At the r2SCAN+D3(BJ) level, a sheet of BiSbSe2Te (R3m) (1 layer) shows a computed band-gap energy of 1.1 eV. In the lab, bulk BiSbSe2Te (phase not stated) shows a band gap of 0.3 eV (single crystal, approximate, bulk gap of topological insulator).
According to LDA, the (010) surface of Co3Al4 (Cm) (4.1 Å film) has a computed band-gap energy of 0.0 eV.
According to HSE06@PBE, HfSiC₂ (No. 160) has a computed band-gap energy of 2.1 eV.
At the PBE level, the (010) face of Ca₂PtZn (No. 38) (6.3 Å thick film) shows a computed band-gap energy of 0.0 eV.
According to PBE, the (010) face of monoclinic HfO₂ (No. 14) (7.7 Å thick film) (remark: doubtful: the cell's symmetry or starting geometry may have kept it from a lower structure) has a computed band-gap energy of 1.8 eV. Experiment gives bulk HfO2 (monoclinic, P21/c) a band gap of 5.8 eV.
At the HSE06@PBE level, InAlPAs (No. 160) shows a computed band-gap energy of 1.3 eV.
At the PBE level, normal spinel MgAl₂O₄ shows a computed band-gap energy of 5.1 eV.
According to LDA, a freestanding sheet of 3R-MoSe₂ (4 ML) has a computed band-gap energy of 0.8 eV. Experiment gives MoSe2 (R3m) an optical gap of 1.54 eV (nanostructure, 1 layer, photoluminescence).
According to PW91, a freestanding sheet of InGaO₂ has a computed band-gap energy of 0.0 eV.
According to PBE, the (100) face of In₂SeS (No. 31) (6.1 Å thick film) has a computed band-gap energy of 0.7 eV.
According to r2SCAN0+D4, the (010) face of Cd₃ZnO₄ (No. 12) (6.6 Å thick film) has a computed band-gap energy of 2.2 eV. When bulk Cd3ZnO4 (alloy, Fm-3m) is measured, the optical gap is 2.8 eV.
According to LDA (VWN), a sheet of 4H-PbI2 (P63mc) (1 layer) has a computed band-gap energy of 2.4 eV. In the lab, PbI2 (P63mc) shows an optical gap of 2.58 eV (nanostructure, 3 layers, 3 nm, 4 K, exciton photoluminescence peak wavelength).